Computed values

We ran r2SCAN+rVV10 on Cl1 La1 N1 (space group C2/m, #12) and found that its ρ is 5.18 g/cm^3 and its E_coh per atom is 5.43 eV/atom.

We ran r2SCAN+rVV10 on a Bi1 La1 Pd1(10-11) slab (space group P63/mmc, #194) and found that its E_surf is 1.03 J/m2.

When Ag1 Au2 Th1 (space group Pmmn, #59) is calculated with DFT (r2SCAN), the decomposition energy (negative if stable) is 19 meV atom⁻¹ and the density of states at the Fermi energy is 0.57 per eV per atom.

We ran DFT-PBE on In3 Pt1 (space group Cmce, #64) and found that its magnetic moment per atom is 0.00 μB/atom.

When niobium-doped WSe2 with a dopant concentration of 10^19.85 cm⁻³, annealed at 425 °C after growth at 900 °C, an anion share of 0.3 and a hydrogen partial pressure of 10^−3.5 bar is calculated with HSE06 defect energies with mass action, the log10 hole carrier concentration (cm-3) is 19.07, the base-10 logarithm of the equilibrium solubility in cm⁻³ is 20.89 and the dopant supersaturation is -0.636 eV.

We ran DFT (r2SCAN) on Pb3 Pd5 Rb1 (space group P4/mmm, #123) and found that its E_f is -0.31 eV/atom.

When interstitial H in HfNi2Si2 (space group I4/mmm) is calculated with DFT-PBEsol, the H binding energy (one added atom) is -0.53 eV, the relaxation volume Ω_rel of an interstitial hydrogen atom is 2.4 Å3 and the Δμ_tot of the cell upon incorporation of a single H atom is 0.00 Bohr magnetons.

We ran DFT (r2SCAN) on Fe2 Hf1 Si2 (space group I4/mmm, #139) and found that its volume is 14.0 Å³ per atom.

When an Al2 S4 Zn1(001) slab (space group P21/m, #11) is calculated with r2SCAN+rVV10, the E_surf is 0.13 J/m2.

When SrAl2Se4 (space group Cccm) is calculated with PBEsol ΔSCF, scaled to measurement, the estimated position of the lowest-energy 4f–5d absorption of trivalent cerium is 3.19 eV.

When Ca1 Cs1 O4 P1 (space group P63, #173) is calculated with DFT (r2SCAN), the volume is 19.3 Å³ per atom.

When the compound YAg (B2) with silver richness equal to 1 is calculated with Quantum ESPRESSO (PBE, unrelaxed), the γ_avg is 1.05 J/m2, the contribution of {100} facets to the total surface area is 16.3 % and the dominant facet fraction is 71.2 %.

When the (0001) surface of Pd2Pt3Ga (space group P63/mcm) is calculated with RPBE, the E_ads(S) from RPBE is -1.16 eV.

When 1T-Gd2CCl2 (space group P-3m1) is calculated with r2SCAN+rVV10, the energy of exfoliation is 13.9 meV/Å².

We ran hybrid DFT (HSE06) on B1 O3 Tl1 (space group P6322, #182) and found that its calculated direct gap E_g^dir is 3.00 eV.

When GaN: the GaN(10−10) surface with 2 N and 4 H added, structure b2576f is calculated with our DFT code (PBEsol), the E_rel (start = 0) is -7.32 eV.

We ran r2SCAN+rVV10 on Li1 Lu2 Ru1 (space group Fm-3m, #225) and found that its calculated E_g is 0.00 eV.

When Al1 Ni2 Ti1 (space group Fm-3m, #225) is calculated with DFT (r2SCAN), the E_f is -0.64 eV/atom.

We ran DFT (r2SCAN) on Cu2 In1 Sc2 (space group P4/mbm, #127) and found that its ρ is 6.16 g/cm^3, its decomposition energy (negative if stable) is -36 meV atom⁻¹, its E_coh per atom is 4.07 eV/atom and its density of states at the Fermi energy is 0.69 per eV per atom.

When Be2 F7 In1 (space group P21, #4) is calculated with r2SCAN+rVV10, the magnetic moment per atom is 0.00 μB/atom.

We ran DFT (r2SCAN) on the (001) surface of SrRh2Ge2 (space group I4/mmm) and found that its E_surf is 0.97 J/m2.

When Ba4PdTe5 (space group Immm) is calculated with r2SCAN+rVV10, the volume is 39.2 Å³ per atom.

We ran our DFT code (LDA) on the Pt/P/3-layer ZnS/Si(110) stack and found that its electron barrier height is 1.27 eV, its log10 of the midgap density of states is 13.15 per eV and cm² and its work of separation is 0.716 J/m2.

When Dy2Ni2Sn (space group Immm) is calculated with DFT (r2SCAN) (remark: 4f moments left out), the magnetic moment per atom is 0.00 μB/atom.

When alpha-Li3BN2 is calculated with r2SCAN+rVV10, the ρ is 1.80 g/cm^3, the decomposition energy (negative if stable) is -201 meV atom⁻¹ and the E_coh per atom is 4.44 eV/atom. Experiment gives Li3BN2 (α, tetragonal, P42212) a density of 1.75 g/cm³ (experimental density).

When Ca1 Cl4 In2 O2 (space group C2/m, #12) is calculated with vdW-DF-cx, the volume is 22.0 Å³ per atom.

When an As6 Co4 K3 W2(101) slab (space group Immm, #71) is calculated with DFT (r2SCAN), the E_surf is 0.56 J/m2.

When Ca3 H2 S2 (space group R-3m, #166) is calculated with DFT (r2SCAN), the volume is 19.0 Å³ per atom.

We ran DFT (r2SCAN) on BaSrY2Pd4 (space group Pmm2) and found that its magnetic moment per atom is 0.00 μB/atom.

We ran r2SCAN+rVV10, from the elastic constants on Ba1 K1 Pt1 Ra1 (space group P3m1, #156) and found that its polycrystalline P-wave velocity V_P is 1.85 km s⁻¹, its polycrystalline shear wave velocity v_s is 0.97 km s⁻¹ and its Debye characteristic temperature from elastic data is 80 K.

When CoGa3 (space group Cmcm) is calculated with DFT (r2SCAN), the ρ is 7.82 g/cm^3, the decomposition energy (negative if stable) is 78 meV atom⁻¹, the E_coh per atom is 3.42 eV/atom and the density of states at the Fermi energy is 0.24 per eV per atom.

We ran hybrid DFT (HSE06) on F6 Mg1 Zn2 (space group P-31m, #162) and found that its calculated E_g is 7.11 eV.